Computed values

| formula | space group | functional | remark | net moment [μB per atom] | lab value |
|---|---|---|---|---|---|
| Cs₂MnBr₂Cl₄ | I4/mmm | r2SCAN+U | - | 0.0 | - |
| cubic perovskite CsHgF3 | Pm-3m | HSEsol | - | 0.0 | - |
| Ca₂LaH₇ | I4/mmm | r2SCANh | - | 0.0 | - |
| V₇O₈ | I4̄2m | r2SCAN+U | the magnetic order is undecided | 0.0 | - |
| PrFeSi | P4/nmm | PBE | 4f moments left out | 0.0 | - |
| Ba₅Ta₄S₁₅ | C2/c | HSEsol | - | 0.0 | - |
| Rb₂RhH₅ | Fmm2 | r2SCAN | - | 0.0 | - |
| ErTmPdPt | F4̄3m | PBE | 4f moments left out | 0.0 | - |
| SrIrPtSnSi | P4/nmm | r2SCAN | - | 0.0 | - |
| Na2Tl3MnO4 | P1 | r2SCAN | - | 0.0 | - |
| V₆GaSi | Pm3̄ | r2SCAN | - | 0.3 | - |
| Hf₂FeCoSb₂ | I4̄2d | PBE | - | 0.2 | - |
| cubic TiS₂ | Fd3̄m | HSE06 | - | 0.0 | - |
| CaRu2Ge2 | I4/mmm | PBE | - | 0.0 | - |
| CsTlOF₂ | Cmcm | HSE06 | - | 0.0 | - |
| SrO | Pm-3m | r2SCAN+rVV10 | - | 0.0 | - |
| ZnPt(CN)₃ | P2₁/m | r2SCAN | - | 0.0 | - |
| CsTaO₃ | R3m | r2SCAN | - | 0.0 | - |
| Th3O4S2 | P4/nmm | r2SCAN+rVV10 | - | 0.0 | - |
| RbTcF₄ | C2/c | r2SCAN+rVV10 | - | 0.7 | - |
| PrNiGe₂ | Cmcm | PBE | 4f moments left out | 0.0 | saturation moment per atom = 0.6375 μB (along b, 5 K, SQUID magnetometry at 5 T along the easy b axis) |
| Sc₂ZrS₄ | Cmmm | r2SCAN+rVV10 | - | 0.0 | - |
| Co₃Ga₃Ge | R3m | r2SCAN | - | 0.0 | - |
| SrMoO₃ | C2/m | r2SCAN+U | - | 0.0 | - |
| Li | P63/mmc | r2SCAN | - | 0.0 | - |
| CrVMoO₆ | P4₂nm | r2SCAN | the magnetic order is undecided | 0.6 | - |
| KAgS | P4/nmm | r2SCAN | - | 0.0 | - |
| InSn2Cl5 | P21/c | HSEsol | - | 0.0 | - |
| K4MgTe3O12 | P1 | r2SCAN | - | 0.0 | - |
| γ-Na₂UF₆ | - | r2SCAN | - | 0.0 | - |
| AuPS₄ | P1̄ | r2SCAN+rVV10 | - | 0.0 | - |
| NpO₃ | R3̄m | r2SCAN | - | 0.0 | - |